DFT results

r2SCAN+rVV10 gives orthorhombic Y5Rh2Pt2 in Pnma, No. 62 a formation enthalpy of -1.0 eV/atom.

r2SCAN+rVV10 predicts that Ac2C2N in C2/m has a formation enthalpy of -0.7 eV/atom.

r2SCAN meta-GGA gives monoclinic Co2As2O7 in P21/c, No. 14 a mean atomic volume of 11 Å³/atom. As measured, Co2As2O7 (P-1) has a volume of 11.81 Å³/atom (295 K, diffraction).

r2SCAN meta-GGA predicts that tetragonal MoFe4Ge4 in I4/m, No. 87 has a shear modulus of 47 GPa and an E of 117 GPa.

HSE06 hybrid DFT predicts that TiSnO4 in Pbcn has a calculated Eg of 4.2 eV.

the study of doping limits (r2SCAN+rVV10, against HSE06's band edges) predicts that monoclinic SiSe2 in P21/c, No. 14 has a p-type doping limit relative to the valence band maximum of -0.43 eV and a CBM energy minus n-type Fermi-level pinning energy of -0.35 eV.

r2SCAN meta-GGA gives tetragonal Cs2Ba4Sc20Hf2Ge6N17 in I4/mmm, No. 139 a formation enthalpy of -1.6 eV/atom.

r2SCAN meta-GGA predicts that the (11-20) surface of NaSc6OsI12 in R-3 has an energy of adsorption of CO using the density functional chosen for this attempt of -0.58 eV and a bond length of adsorbed CO of 1.125 angstrom.